Calculated properties

Within MACE-MPA-0 (machine-learned potential), Ba₂TaTiO₆ (P4/mmm) is found to have a formation energy from the elements of -3.15 eV/atom.
MnN (manganese mononitride) (I4/mmm) (biaxial ε_∥ = -2%, (100) plane) was studied in PBEsol+DMFT, where its largest lasting magnetic moment of any d shell in the paramagnetic regime equals 3.022 μB and its max. instantaneous d moment equals 3.326 μB.
KMgIrCl₆ (P312) was studied in PBEsol, where its transverse elastic wave velocity in the polycrystal equals 1.696 km s⁻¹ and its Debye temperature (elastic) equals 189.7 K.
URhAl (P-62m) was studied in WC, where its DOS within ~0.2 eV of E_F equals 1.643 states/eV per atom, its spin polarization P close to the Fermi level equals 49.06 % and its maximum site-projected spin moment equals 1.609 μB. Experimentally, it has an ordered moment of 0.94 μB (ZrNiAl type, for U, polarized neutron diffraction).
Within LDA, PbZn₅Se₆ (P3m1) (fixed PbZn₅S₆ cell) is found to have a calculated band-gap energy of 0.35 eV.
Ti₄MoGa (P4/mcc) was studied in r2SCAN, where its bulk modulus K equals 130 GPa.
Within MACE-MPA-0 (machine-learned potential), LaHfNbO6 (P312) is found to have a formation energy from the elements of -3.38 eV/atom.
Sn₃WN₆ (Cmc2₁) was studied in GLLB-SC, where its calculated lowest direct band-gap energy E_dir equals 1.412 eV.
Within HSE06, TaSnS₂Se₂ (P-3m1) (remark: doubtful: it includes the strain energy of another functional's geometry) is found to have a formation energy from the elements of -0.62 eV/atom.
Within PBEsol, La₄In₅S₁₃ (Pbam) is found to have a calculated band-gap energy of 0.00 eV.
Tl₂LiMnH₆ (P-3m1) (4 GPa) was studied in PBEsol, where its DOS within ~0.2 eV of E_F equals 0.289 states/eV per atom, its spin polarization P close to the Fermi level equals -95.22 %, its maximum site-projected spin moment equals 1.933 μB, its magnetocrystalline anisotropy per atom (positive favours an easy axis over an easy plane) equals -0.029 meV/atom, its K_MCA (> 0 for an easy axis) equals -0.456 MJ/m³ and its orbital magnetic moment of the most magnetic element equals -0.002 μB.
Mg2La2Pt3 (R-3m) was studied in PET-OMat-S (machine-learned potential), where its lowest optical-branch frequency at the BZ center (negative for an imaginary mode) equals 40.22 1/cm.
Within PET-MAD-S 1.6 (machine-learned potential), Cd₄SSe₂Te (R3m) (remark: without LO-TO splitting) is found to have a maximum zone-center phonon frequency (no LO-TO splitting) of 216 1/cm.
In₂Al₂NAs₃ (Pmm2) (+1% axial strain in the [001] direction) was studied in GFN1-xTB (tight binding) (remark: doubtful: it relaxed to a cell whose proportions differ from the given one's by over 8%), where its volume equals 20.4 Å3/atom.
Within PET-OMAD-S (machine-learned potential), Cu3NbS4 (I-42m) is found to have a volume of 18.1 Å3/atom. As measured, Cu3NbS4 (P-43m) has a volume of 20.80 Å³/atom (294 K, diffraction).
BaMg₂Si₂O₇ (C2/c) (uniaxial strain ∥ [100]: +2%, transverse dimensions constant) was studied in PBEsol, where its lowest optical-branch frequency at the BZ center (negative for an imaginary mode) equals 54.87 1/cm, its direction-averaged optical dielectric constant equals 2.919 and its zero-frequency electronic refractive index (directional average) equals 1.708.
Within LAK, Al₄CO₄ (aluminium tetraoxycarbide) (Cmc2₁) (biaxial ε_∥ = +2%, (001) plane) is found to have a calculated band-gap energy of 4.37 eV.
Si3GeC2 (Cmc21) (-0.5% uniaxial strain along [100]) was studied in HSE06, where its volume equals 13.1 Å3/atom.
Within rVV10, FePt₂Pd (Pmmm) (fixed FePt₂Ni cell) is found to have an orbital magnetic moment of the most magnetic element of 0.068 μB.
LaPd2Ga (P63/mmc) was studied in BLYP, where its formation energy from the elements equals -0.86 eV/atom.
Ta₇Fe (I4/mmm) was studied in PBEsol+DMFT, where its calculated band-gap energy equals 0.00 eV.
Within PBEsol, PbMn2Cl6 (P-31m) (+2% uniaxial strain along [0001], other dimensions held) is found to have a magnetic moment of 1.11 Bohr magnetons per atom.
Within OFR2, V7Cr6 (R-3m) is found to have a DOS within ~0.4 eV of E_F of 0.980 states/eV per atom.
Within PBEsol+SOC, Co₇Au (Fm-3m) (fixed Co₇Cu cell) is found to have a DOS within ~0.2 eV of E_F of 1.141 states/eV per atom, a maximum site-projected spin moment of 1.613 μB and a largest orbital moment magnitude on any atom of 0.066 μB.
Within PET-OMat-S (machine-learned potential), HfPtMn (I4mm) is found to have a G_H of 50.41 GPa, a Young's modulus (Voigt–Reuss–Hill average) of 134.0 GPa, a maximum zone-centre phonon frequency ω_max of the modelled cell of 201.2 1/cm, a ν (Hill average) of 0.329, a polycrystalline longitudinal sound velocity of 3.734 km s⁻¹ and a transverse elastic wave velocity in the polycrystal of 1.884 km s⁻¹.
Within r2SCAN+rVV10, post-aragonite calcium carbonate is found to have a calculated lowest direct band-gap energy E_dir of 5.061 eV.
defect chalcopyrite CdAl2Se4 (I-4) was studied in r2SCAN, where its a-axis lattice constant equals 5.821 angstrom, its lattice constant c equals 10.76 angstrom, its density ρ equals 4.393 g/cc, its average nearest-neighbor distance equals 2.436 angstrom, its shortest center-to-vertex distance in the Al coordination polyhedron equals 2.398 angstrom and its d_max from Al to its first coordination shell equals 2.399 angstrom. As measured, it has a = 5.747, c = 10.68 Å (defect chalcopyrite, 298 K) and a density of 4.54 g/cm³ (defect chalcopyrite).
Within r2SCAN+D3(BJ)+SOC, Sr₂IrPt₃In₄ (P-4m2) (1.5 GPa) is found to have a DOS within ~0.2 eV of E_F of 0.459 states/eV per atom.
TaNi₃Si₂ (C2/m) was studied in PET-OMat-S (machine-learned potential), where its G_H equals 69.37 GPa, its Young's modulus (Voigt–Reuss–Hill average) equals 186.2 GPa, its ν (Hill average) equals 0.342, its polycrystalline longitudinal sound velocity equals 5.638 km s⁻¹, its transverse elastic wave velocity in the polycrystal equals 2.764 km s⁻¹ and its Debye temperature (elastic) equals 397.2 K.
Within HSE06, InGa₂Al₃As₆ (P3m1) (remark: doubtful: it includes the strain energy of another functional's geometry) is found to have a formation energy from the elements of -0.51 eV/atom.
MnCuCo4Sn2 (P4/mmm) (+0.75% biaxial strain in the (001) plane) was studied in PBEsol, where its ε_zz (z normal to the (001) plane) equals -1.323 %.
Pt₄TiSSe₉ (P3m1) (fixed Hf₄TiSSe₉ cell) was studied in HSE06, where its calculated band-gap energy equals 0.56 eV.